At the LDA level, Ga3AlPAs3 (Amm2) (+1.6% uniaxial strain along [010]) shows a hole mass (harmonic mean over directions) of 0.139 m_e, an energy relative to the unstrained cell of 2.093 meV/atom and a uniaxial stress, positive in tension of 1.913 GPa. According to PBEsol, HgCd2S2Se (Imm2) (on the lattice of HgZn2S2Se) has a hole mass (harmonic mean over directions) of 0.150 m_e. According to PBEsol, MgGeNP (P3m1) has a hole mass (harmonic mean over directions) of 0.321 m_e, a shear modulus (Hill average) of 40.14 GPa, a Young's modulus (Hill average) of 103.5 GPa, an elastic constant C11 of 173.6 GPa and an elastic constant C12 of 53.32 GPa. According to PBE+D3(BJ), trigonal LaLuO3 (P3m1) has a hole mass (harmonic mean over directions) of 1.095 m_e. According to PBE, Cs2Cd2Cl3Br3 (P-6m2) has a hole mass (harmonic mean over directions) of 1.030 m_e. At the SCAN level, hexagonal Bi2InGaO6 (P-6m2) (under an applied pressure of 1.5 GPa) shows a hole mass (harmonic mean over directions) of 1.314 m_e. At the r2SCAN level, orthorhombic BaSrHfPbO6 (Pmmm) (fixed BaSrHfTiO6 cell) (remark: doubtful) shows a hole mass (harmonic mean over directions) of 0.747 m_e. According to PBE, orthorhombic Y2ScInN4 (Cccm) has a hole mass (harmonic mean over directions) of 0.406 m_e and an energy relative to the I-4m2 order of -4.315 meV/atom. According to LDA, ScPb2NbO6 (Pmm2) (remark: doubtful) has a hole mass (harmonic mean over directions) of 0.586 m_e. At the LDA level, alpha-GeS shows a hole mass (harmonic mean over directions) of 0.520 m_e. Experiment gives it a hole mass of 2.44 m_e (orthorhombic layered, along c, 77 K, ARPES). According to LDA, trigonal InGa3S4 (P3m1) has a hole mass (harmonic mean over directions) of 0.307 m_e. According to PBE, trigonal HfSnS4 (P-3m1) has a hole mass (harmonic mean over directions) of 0.790 m_e.